First-principles data

- triclinic Cr₃H₉S₂O₁₅ (P1): r²SCAN+U+rVV10 V/N 8.7 Å3/atom
- monoclinic W₂ZrO₈ (C2/m): r²SCAN+rVV10 V/N 14.3 Å3/atom; vs experimental value: W2ZrO8 (P213): volume 17.44 Å³/atom (diffraction)
- monoclinic SnZnBa₄ (C2/c): r2SCAN V/N 46.8 Å3/atom
- rhombohedral PbFeB₂O₆ (R3̄): r²SCAN+U V/N 10.8 Å3/atom
- rhombohedral Rh₉Y₄Ge₅ (R3̄m): r2SCAN V/N 17.0 Å3/atom
- Ag2CuMnCl6 (R3): r²SCAN+U+rVV10 V/N 21.8 Å3/atom
- NbFeB (Pnma): r2SCAN V/N 11.3 Å3/atom; vs experimental value: NbFeB (P-62m): volume 11.22 Å³/atom (diffraction)
- rhombohedral AgSr₂O₂Cl (R3̄m): r2SCAN V/N 22.2 Å3/atom
- trigonal Zn₂BaF₆ (P3̄1m): r2SCAN V/N 15.4 Å3/atom
- triclinic CuCaP₂O₇ (P1̄): r²SCAN+U V/N 11.5 Å3/atom; vs experimental value: CuCaP2O7 (P21/c): volume 11.77 Å³/atom (diffraction)
- Sn2OClF (Cmme): r2SCAN V/N 19.5 Å3/atom
- tetragonal NbFeLaBaO₆ (I4̄): r²SCAN+U V/N 13.4 Å3/atom
- orthorhombic Cu₂Pr₂O₅ (Pbam): r²SCAN+U V/N 12.2 Å3/atom
- monoclinic Pu₃AcK₂O₁₂ (C2/m): r²SCAN+U V/N 17.1 Å3/atom
- Sr2CaMg3 (P4/mmm): r2SCAN V/N 35.1 Å3/atom
- monoclinic AuAg₅Pd₆ (C2/m): r2SCAN V/N 16.0 Å3/atom
- monoclinic Mo₂SmO₇F (P2/c): r2SCAN V/N 15.3 Å3/atom
- orthorhombic Cu₃Pd₃Ni₂ (Immm): r2SCAN V/N 12.7 Å3/atom
- monoclinic CsCl₅ (C2/m): r²SCAN+rVV10 V/N 30.0 Å3/atom
- tetragonal InPd₂Ti₂Sb (I4̄2d): r2SCAN V/N 19.6 Å3/atom
- Sc3NiZn8 (R3m): r2SCAN V/N 15.6 Å3/atom
- monoclinic VNiO₄ (Cm): r²SCAN+U V/N 9.9 Å3/atom
- monoclinic AuPt₄Pd₂ (C2/m): r2SCAN V/N 15.4 Å3/atom
- orthorhombic IrCo₃Zr₄ (Pmmm): r2SCAN V/N 16.9 Å3/atom
- monoclinic Cs₄O₂F₃ (C2/c): r²SCAN+rVV10 V/N 24.8 Å3/atom
- orthorhombic RuNi₂Sc₆ (Immm): r2SCAN V/N 18.9 Å3/atom
- orthorhombic Ga₉Ni₂Mg₃ (Immm): r2SCAN V/N 16.1 Å3/atom
- tetragonal Pd₅ScCa₄ (P4/mmm): r2SCAN V/N 20.8 Å3/atom
- monoclinic Nb₅Ta₂ (C2/m): r2SCAN V/N 18.0 Å3/atom
- orthorhombic NbMg₂Li₃O₆ (Fddd): r2SCAN V/N 9.2 Å3/atom
- monoclinic Ni₂Zr₂As₃ (C2/m): r2SCAN V/N 16.7 Å3/atom
- monoclinic Mn₉Ti₂Hf (C2/m): r2SCAN V/N 14.6 Å3/atom